Computed values

Compound  Symmetry  Functional  Volume [Å³/atom]  observed
Gd3Au3Bi4  I-43d  DFT (r2SCAN)  26.2  -
SrSn4  Cmcm  DFT (PBE)  29.6  volume 28.32 Å³/atom (293 K, diffraction)
NbW8Mn  R3m  DFT (r2SCAN)  15.8  -
Tm2TeO6  P-31m  r²SCAN+rVV10  14.6  -
Si3B3O9(BO3)  P1  DFT (PBE)  27.5  -
Ca5As3H  P63/mcm  r²SCAN+rVV10  22.5  -
Mg2FeOsO6  R3  r²SCAN+U  10.3  -
LiGe  I4_1/amd  DFT (r2SCAN)  15.6  LiGe (I41/a): volume 17.23 Å³/atom (293 K, diffraction)
BaNiS2  Cmcm  DFT (r2SCAN)  22.6  BaNiS2 (P4/nmm): volume 21.82 Å³/atom (diffraction)
MgPH2Cl  Pmm2  DFT (r2SCAN)  19.9  -
NiCr2GeO6  R3  r²SCAN+U  9.6  -
RbReCl4  Cmcm  r²SCAN+rVV10  25.7  -
Pa3USb5  P6_3/mcm  r²SCAN+rVV10  26.6  -
ThI3F  Cmc2_1  r²SCAN+rVV10  36.0  -
VFeB  P-62m  DFT (PBE)  9.5  -
cubic SrF2  Fm-3m  DFT (PBE)  16.8  volume 16.26 Å³/atom (diffraction)